Computed values

1. AgLa3GeS7 [P6_3]: r²SCAN formation energy -1.78 eV/atom
2. potassium tetrabromoplatinate(II) [P4/mmm], +2.4% biaxial strain in the (001) plane: PET-OMat-S (machine-learned potential) energy relative to the unstrained cell 2.868 meV/atom, mean in-plane stress, positive in tension 0.502 GPa
3. Pt3Co3Fe2 [P4mm]: GGA-PBE density of states within about 0.2 eV of the Fermi level 0.783 states/eV per atom, spin polarisation near the Fermi level -39.49 %, largest spin moment on one atom 2.876 μB
4. tin diselenide, isolated sheet, on the lattice of WSe2: GGA-PBEsol density of states within about 0.4 eV of the Fermi level 0.605 states/eV per atom
5. cubic calcium titanate: LDA (VWN) electron effective mass 0.51 m_e
6. half-Heusler PdScSb: GGA-PBEsol volume 20.7 Å³/atom
7. aluminum fluoride [Pm-3m], +1% biaxial strain in the (001) plane: r²SCAN electron effective mass 0.56 m_e
8. trigonal tellurium: PBE+D3(BJ) shear modulus (Hill average) 24.03 GPa, Young's modulus (Hill average) 59.16 GPa, elastic constant C11 55.15 GPa, elastic constant C12 12.24 GPa, elastic constant C13 33.62 GPa, elastic constant C33 87.37 GPa [lab value: shear modulus = 15.5 GPa (trigonal, polycrystal, 293 K), Young's modulus = 43 GPa (trigonal), C11 = 34.4 GPa (single crystal), C12 = 9 GPa (single crystal, 293 K, ultrasonic), C13 = 25 GPa (trigonal, adiabatic), C33 = 71.7 GPa (single crystal)]
9. AgNa3O [Pm-3m], -2.4% biaxial strain in the (001) plane: LDA lowest optical phonon at the zone centre (negative if imaginary) 92.43 cm⁻¹
10. MnP-type FeAs [Pnma], +1.2% biaxial strain in the (010) plane: GGA-PBE (remark: doubtful) density of states within about 0.2 eV of the Fermi level 0.245 states/eV per atom
11. Cu2PtNiCo4 [P2/m]: GGA-PBE magnetic moment 0.95 μB/atom
12. vanadium-gallium [Cmmm]: LDA (remark: doubtful: it includes the strain energy of another functional's geometry) energy relative to the P63/mmc structure 6.31 meV/atom
13. GeBi3SbTe7 [P3m1]: rev-vdW-DF2 formation energy -0.18 eV/atom
14. Cd5S2Se2Te [I-4m2]: PET-OMat-S (machine-learned potential) lowest optical phonon at the zone centre (negative if imaginary) 31.48 cm⁻¹
15. TiW [Pm-3m], +1% biaxial strain in the (001) plane, other dimensions held: PET-OMAD-S (machine-learned potential) energy relative to the unstrained cell 3.528 meV/atom, mean in-plane stress, positive in tension 3.555 GPa
16. indium antimonide [R-3m], at 2 GPa: PBEsol+D3(BJ) density of states within about 0.2 eV of the Fermi level 0.527 states/eV per atom, mean Fermi velocity 12.95 10⁵ m/s
17. VBa2SbO6 [P4/mmm]: GGA-PBEsol formation energy -2.42 eV/atom
18. cadmium iodide, isolated sheet: vdW-DF-cx ionization potential 6.09 eV
19. Pb2SSe, isolated sheet, +2% biaxial strain in its plane: r²SCAN ionization potential 4.66 eV
20. MoReS2Se2, isolated sheet: LDA (remark: doubtful) work function 4.45 eV
21. bismuth oxychloride, isolated sheet: HSE06@PBE computed smallest direct gap 4.758 eV
22. GeTiO3 [Pm-3m]: revPBE computed smallest direct gap 2.227 eV
23. W4S5Se3 [P3m1]: PBE+D3(BJ) volume 18.3 Å³/atom
24. Al4InP2As3 [R3m], +2% uniaxial strain along [0001], other dimensions held: PET-OMAD-S (machine-learned potential) energy relative to the unstrained cell 3.808 meV/atom, uniaxial stress, positive in tension 2.624 GPa
25. ZrMgLi2O4 [I-4m2], -0.8% uniaxial strain along [001]: GGA-PBEsol computed band gap 3.13 eV
26. Mo2WN3 [Cmc2_1], -0.75% biaxial strain in the (001) plane: r²SCAN density of states within about 0.4 eV of the Fermi level 0.446 states/eV per atom, energy relative to the unstrained cell 2.725 meV/atom, mean in-plane stress, positive in tension -5.398 GPa
27. NiPtCo2Si4 [Pm], -1% biaxial strain in the (010) plane: GGA-PBE computed band gap 0.00 eV
28. SnSiO4 [Cmmm], -2% biaxial strain in the (001) plane: SevenNet-0 (machine-learned potential) volume 10.0 Å³/atom
29. AlCuCo2 [P4/mmm]: GGA-PBE magnetic moment 0.32 μB/atom
30. omega-phase titanium: spline MEAM (force field) lowest optical phonon at the zone centre (negative if imaginary) 132.7 cm⁻¹
31. LaPdSb2 [P4/nmm], on the lattice of LaAgSb2: GGA-PBEsol computed band gap 0.00 eV
32. AlIn2P2As [P3m1], on the lattice of In2GaP2As: GGA-PBEsol elastic constant C33 130.7 GPa, elastic constant C44 28.55 GPa, Poisson's ratio (Hill average) 0.290, longitudinal speed of sound in a polycrystal 5.030 km/s, transverse speed of sound in a polycrystal 2.734 km/s, elastic Debye temperature 312.6 K